With LAK, we obtain for SrZrO3 (Imma) a calculated energy band gap of 4.3 eV.

Calculations on hexagonal MoNb$_{5}$N$_{6}$ (P$\bar{6}$m2) (-0.8% biaxial strain in the (0001) plane) with PBEsol yield a calculated energy band gap of 0.0 eV.

With HSE06@PBE, we obtain for MgSiO3 (R3c) (-1.5% uniaxial strain along [0001]) a calculated energy band gap of 7.1 eV. Measurements on unstrained MgSiO3 (enstatite, Pbca) find a band gap of 8.8 eV (300 K, normal-incidence specular reflectance).

Calculations on monoclinic Al$_{2}$GaInO$_{6}$ (Cm) with HSE06@PBE yield a calculated energy band gap of 4.6 eV.

With PBEsol, we obtain for rhombohedral Mo$_{2}$WNb$_{2}$ (R$\bar{3}$m) (-3% biaxial strain in the (0001) plane) a calculated energy band gap of 0.0 eV.

Calculations on tetragonal SnZrBa$_{2}$O$_{6}$ (P4/mmm) with HSE06@PBE yield a calculated energy band gap of 5.4 eV. Measurements on BaZr0.5Sn0.5O3 (alloy, Pm-3m) find a band gap of 4.2 eV (UV-vis diffuse reflectance at room temperature).

With HSE06@PBE, we obtain for MgZnAl4O8 (F-43m) (+2.4% biaxial strain in the (001) plane) a calculated energy band gap of 5.9 eV.

Calculations on trigonal In$_{2}$AlSc$_{3}$N$_{6}$ (P31m) with PBEsol yield a calculated energy band gap of 1.6 eV.

With PBE0, we obtain for tetragonal ZnHgSiSe$_{2}$S$_{2}$ (P$\bar{4}$) a calculated energy band gap of 2.8 eV.

Calculations on Al2PAs (R3m) (+1.2% biaxial strain in the (0001) plane) with GW (G0W0 from PBE) yield a calculated energy band gap of 2.1 eV.

With PBE, we obtain for tetragonal GaInCu$_{2}$Te$_{4}$ (I$\bar{4}$) (remark: doubtful: the gap is so narrow that the bands may be crossed or inverted) a calculated energy band gap of 0.1 eV. Experiment gives GaInCu2Te4 (alloy, I-42d) a band gap of 1.27 eV (film, optical absorption).

Calculations on tetragonal SnHfLaNaO$_{6}$ (I$\bar{4}$) (+1.6% uniaxial strain along [110], other dimensions held) with MS2 yield a calculated energy band gap of 4.3 eV.